According to GLLB-SC, Ga3P2As in Cc (-3% biaxial strain in the (001) plane) (remark: doubtful) has a CBM effective mass of 0.36 mₑ.

At the optB88-vdW level, Al2PSb in P4/mmm (at 1.5 GPa) shows an average volume per atom of 20.8 Å3/atom.

According to revPBE, lanthanum scandium oxide (LaScO3) in P63/mmc (under uniaxial strain of +3% in the [0001] direction) has a calculated minimum direct band gap of 3.398 eV. Measurements on unstrained LaScO3 (Pnma) find a band gap of 6.0 eV (onset of optical conductivity).

According to HSE06@PBE, TaNbO5 in Pm (-1% uniaxial strain along [001]) has a calculated energy gap of 3.73 eV.

At the DFT (PBEsol) level, the scandium bismuth indium oxide ScBi2InO6 in R-3 shows an ε_s of 41.8.

According to DFT (PBE), Ru5Rh intermetallic in P-3m1 (+1.2% biaxial strain parallel to (0001)) has a unit-cell parameter a of 2.756 Å, a length of lattice vector c of 25.62 Å, a density ρ of 11.99 g cm⁻³, a ⟨d_NN⟩ of 2.648 Å, a shortest Rh–neighbor distance in the first coordination shell of 2.694 Å and a longest Rh–neighbour distance in the first coordination sphere of 2.756 Å.

According to vdW-DF2, hafnium(IV) telluride (HfTe2) in P-3m1 (remark: without LO-TO splitting) has a highest-frequency Γ mode without LO–TO splitting of 151 cm-1.

According to DFT (PBEsol), the yttrium silver telluride YAgTe2 in P-421m (under uniaxial strain of +2% in the [110] direction) (remark: doubtful) has an ε_s of 19.7.

According to DFT (PBEsol), bcc titanium has an average volume per atom of 16.6 Å3/atom. In experiments on Ti (Im-3m), the volume is 17.68 Å³/atom (298 K, diffraction).

At the DFT (PBEsol) level, GeSi3O8 in C2/m ((001) plane strained biaxially by +2.4%, remaining dimensions unchanged) (remark: doubtful) shows an energy difference ΔE with respect to the unstrained lattice of 19.65 meV per atom.

At the DFT (PBE) level, the copper aluminum chromium sulfide CuAlCr4S8 in F-43m ((001) plane strained biaxially by +1.5%, remaining dimensions unchanged) shows a magnetic moment of 0.86 μ_B/atom.

According to DFT-LDA, VNbCB in R3m has an E_f of -0.55 eV per atom.

At the PBEsol+D3(BJ) level, In2SeS in R3m shows an elastic modulus C13 of 20.25 GPa, an elastic modulus C33 of 49.98 GPa, an elastic modulus C44 of 14.38 GPa and a Poisson's ratio ν_H in the Hill approximation of 0.283.

At the DFT (PBEsol) level, YTaB4 in Pmmm shows a density ρ of 8.532 g cm⁻³, a ⟨d_NN⟩ of 2.029 Å, a unit-cell parameter a of 3.144 Å, a cell parameter along the b axis of 3.514 Å, a length of lattice vector c of 5.516 Å and an average nearest-neighbor distance at the 12-coordinate Ta site of 2.507 Å.

According to DFT (PBEsol), Hf2TiVO8 in Cm (+2% biaxial strain in the (100) plane) has a magnetic moment of 0.08 μ_B/atom.

At the PBE+U level, the barium osmium manganese oxide Ba3Os2MnO9 in P3m1 shows a unit-cell parameter a of 5.795 Å and a length of lattice vector c of 7.100 Å.